Q: What does r²SCAN give for tetragonal Cu3Se2 (P4mm, No. 99)?
A: The volume is 16.8 Å^3/atom.
In experiments on Cu3Se2 (P-421m), the volume is 17.56 Å³/atom (diffraction).

Q: What does GFN1-xTB (tight binding) give for orthorhombic ordered Ga0.75Al0.25P (Pmm2, No. 25) (-2% uniaxial deformation along [001])?
A: The volume is 22.1 Å^3/atom.

Task: estimate the PET-OMat-S (machine-learned potential) result for tetragonal Ruddlesden-Popper Sr3Hf2O7 (I4/mmm, No. 139) (at 1.5 gigapascals).
Answer: volume 14.8 Å^3/atom

Task: estimate the MACE-MPA-0+D3(BJ) (machine-learned potential) result for InGa2Al2N5 (R3m) (+3% uniaxial strain along [1-100]).
Answer: volume 11.9 Å^3/atom

Q: What does GGA-PBEsol give for orthorhombic TiC2O6 (C222, No. 21)?
A: The volume is 11.4 Å^3/atom.

Q: What does AM05 give for cubic IrIn (Pm-3m, No. 221) (biaxially strained by +3% in the (001) plane)?
A: The volume is 16.7 Å^3/atom.

Q: What does DFT-LDA give for KO3Br (R3m)?
A: The volume is 14.8 Å^3/atom.
When it is measured, the volume is 16.95 Å³/atom (diffraction).

Task: estimate the revPBE+D3(BJ) result for Mg3ZnO4 (P4/mmm) (-3% uniaxial strain along [001]).
Answer: volume 9.3 Å^3/atom

Task: estimate the GGA-PBEsol result for monoclinic GaAl2As2Sb (Cm, No. 8).
Answer: volume 25.4 Å^3/atom

Task: estimate the PET-OMAD-S+D3(BJ) (machine-learned potential) result for monoclinic ordered Sb2S1.5Se1.5 (Pm, No. 6).
Answer: volume 23.1 Å^3/atom

Q: What does CHGNet 0.3.0 (machine-learned potential) give for wurtzite ZnO (P6_3mc, No. 186) (+2.4% uniaxial deformation along [0001])?
A: The volume is 12.5 Å^3/atom.
When unstrained ZnO (P63mc) is measured, the volume is 11.90 Å³/atom (293 K, diffraction).

Q: What does PET-OMAD-S (machine-learned potential) give for Zn3S2Se (Cc)?
A: The volume is 20.2 Å^3/atom.

Task: estimate the PET-OMat-S (machine-learned potential) result for orthorhombic ZrSi2O6 (C222, No. 21) (at 4 gigapascals).
Answer: volume 16.8 Å^3/atom

Task: estimate the SevenNet-0 (machine-learned potential) result for monoclinic InBAl2As4 (Pm, No. 6).
Answer: volume 22.0 Å^3/atom

Task: estimate the PBE+D3(BJ) result for rhombohedral Sr2NBr (R-3m, No. 166).
Answer: volume 24.2 Å^3/atom
In experiments on it, the volume is 24.37 Å³/atom (diffraction).

Task: estimate the vdW-DF-cx result for 3C-SiC (F-43m, No. 216) (+3% uniaxial deformation along [110]).
Answer: volume 10.8 Å^3/atom
In the lab, unstrained SiC (F-43m) shows a volume of 10.35 Å³/atom (diffraction).

Task: estimate the GGA-PBE result for trigonal B3As2Sb (P3m1, No. 156) (-0.8% uniaxial deformation along [0001]).
Answer: volume 15.3 Å^3/atom

Q: What does r2SCAN+D3(BJ) give for orthorhombic ScB7P8 (Pmm2, No. 25)?
A: The volume is 15.7 Å^3/atom.

Task: estimate the rev-vdW-DF2 result for tetragonal PtNi4Si5 (P4/mmm, No. 123).
Answer: volume 12.0 Å^3/atom

Q: What does r²SCAN give for Co3S4 (Fd-3m)?
A: The volume is 14.1 Å^3/atom.
Measurements on it find a volume of 14.91 Å³/atom (diffraction).

Q: What does rev-vdW-DF2 give for CdCuO2 (P4/nmm)?
A: The volume is 12.9 Å^3/atom.

Task: estimate the PET-MAD-S 1.6+D3(BJ) (machine-learned potential) result for ZrO2 (Pca21).
Answer: volume 11.3 Å^3/atom
In experiments on it, the volume is 11.28 Å³/atom (diffraction).

Task: estimate the GGA-PBE result for hexagonal Hf2NbMoN4 (P-6m2, No. 187) (biaxially strained by +1% in the (0001) plane).
Answer: volume 11.3 Å^3/atom

Q: What does GGA-PBE give for orthorhombic ZrW2TiSi4 (Pmm2, No. 25)?
A: The volume is 15.7 Å^3/atom.

Task: estimate the SevenNet-l3i5 (machine-learned potential) result for rhombohedral Bi3Sb5 (R3m, No. 160).
Answer: volume 34.0 Å^3/atom

Q: What does PET-MAD-S 1.6 (machine-learned potential) give for rhombohedral Sc2InGa2N5 (R-3m, No. 166) (biaxially strained by +0.75% in the (0001) plane)?
A: The volume is 10.9 Å^3/atom.

Task: estimate the GGA-PBEsol result for orthorhombic SiO2 (Ima2, No. 46).
Answer: volume 18.1 Å^3/atom
Measurements on SiO2 (P3221) find a volume of 12.58 Å³/atom (298 K, diffraction).

Q: What does GGA-PBEsol give for tetragonal SrNbO3 (P4/mbm, No. 127)?
A: The volume is 12.9 Å^3/atom.
When SrNbO3 (Pnma) is measured, the volume is 13.07 Å³/atom (diffraction).

Task: estimate the GGA-PBE result for tetragonal CaRh2P2 (I4/mmm, No. 139).
Answer: volume 15.9 Å^3/atom

Q: What does PET-MAD-S 1.6 (machine-learned potential) give for monoclinic CsH2PO4 (P2_1/m, No. 11)?
A: The volume is 14.5 Å^3/atom.
When it is measured, the volume is 14.67 Å³/atom (diffraction).

Task: estimate the PBE+D3(BJ) result for trigonal Ti2Sn3S5Se5 (P3m1, No. 156) (biaxially strained by -1.5% in the (0001) plane).
Answer: volume 22.0 Å^3/atom

Q: What does r²SCAN give for orthorhombic HgZn3Se2Te2 (Pmm2, No. 25)?
A: The volume is 27.2 Å^3/atom.